monoclinic Cu2Mg7O10 (C2/m) / r2SCAN+rVV10 / computed band gap 1.02 eV
LiNdS2 (Pm) / DFT-HSE06 (remark: 4f levels left out) / computed band gap 0.86 eV
tetragonal CsFeO2 (I-42d) / PBE0 / computed band gap 5.61 eV
rhombohedral KBi(SeO4)2 (R-3) / DFT-HSE06 / computed band gap 4.77 eV
monoclinic KNaCu2O4 (P2/m) / r2SCAN+rVV10 / computed band gap 0.70 eV
rhombohedral Co3Cr3Se8 (R-3m) / DFT-r2SCAN / computed band gap 0.12 eV
UIn3 (Pm-3m), no spin / DFT-r2SCAN / computed band gap 0.00 eV; vs measured: UIn3 (Pm-3m): band gap = 0 eV (a metal, no gap)
hexagonal Hg3AsS4Br (P63mc) / DFT-HSE06 / computed band gap 2.33 eV; vs measured: optical gap = 2.43 eV (taken as an indirect gap, at room temperature, from a Tauc plot of absorption, on a single crystal)
triclinic La2CrO2Br4 (P-1) / r2SCAN+U / computed band gap 1.83 eV
orthorhombic Th2Rh5B4 (Fmmm) / DFT-r2SCAN / computed band gap 0.00 eV
rhombohedral Mg2NCl (R3m) / DFT-HSE06 / computed band gap 3.17 eV
orthorhombic MoPO4 (Amm2) / DFT-PBE / computed band gap 0.55 eV
monoclinic NbBr5 (C2/m) / DFT-HSE06 / computed band gap 2.48 eV; vs measured: NbBr5 (phase not stated): band gap = 2.0 eV
tetragonal CsSr2Cl5 (P4/mmm) / DFT-HSE06 / computed band gap 6.02 eV
BaSr2Al2HfO8 (P-3) / DFT-HSE06 / computed band gap 5.42 eV
tetragonal Ca2PbSnTe4 (P4/mmm) / DFT-HSE06 / computed band gap 0.79 eV
trigonal Mg2SbI (P-3m1) / r2SCAN+rVV10 / computed band gap 1.50 eV
spinel ZnSc2S4 / GW (G0W0 from r2SCAN) / computed band gap 2.05 eV; vs measured: band gap = 2.1 eV (spinel)
triclinic Li3AsF6 (P-1) / DFT-r2SCAN / computed band gap 5.83 eV
trigonal TiVGaN (P-3m1) / DFT-r2SCAN / computed band gap 0.00 eV
monoclinic Na2ZnO2 (P21/c) / DFT-r2SCAN / computed band gap 1.81 eV
hexagonal CsAu3S2 (P63/mmc) / HSEsol / computed band gap 2.08 eV
Eu3Pt4In2 (C2/c) / DFT-PBE / computed band gap 0.00 eV
trigonal CaICl (P-3m1) / DFT-HSE06 / computed band gap 4.53 eV
trigonal Na2Zr(PO4)2 (P-3) / DFT-r2SCAN / computed band gap 5.13 eV
monoclinic Li2SiO3 (C2/c) / DD-r2SCANH / computed band gap 9.46 eV
orthorhombic BaVN2I (C2221) / DFT-HSE06 / computed band gap 1.55 eV
K2PbS3 (Cc), no spin / r2SCAN+rVV10 / computed band gap 1.03 eV
LiCuMnTe2 (Fdd2) / DFT-r2SCAN / computed band gap 1.46 eV
Cs2CaScI6 (Imm2) / DFT-HSE06 / computed band gap 1.30 eV
Ca3PCl3 perovskite / r2SCAN+rVV10 / computed band gap 2.11 eV
BaSi6ON8 (Imm2) / DD-r2SCANH with spin-orbit coupling / computed band gap 6.69 eV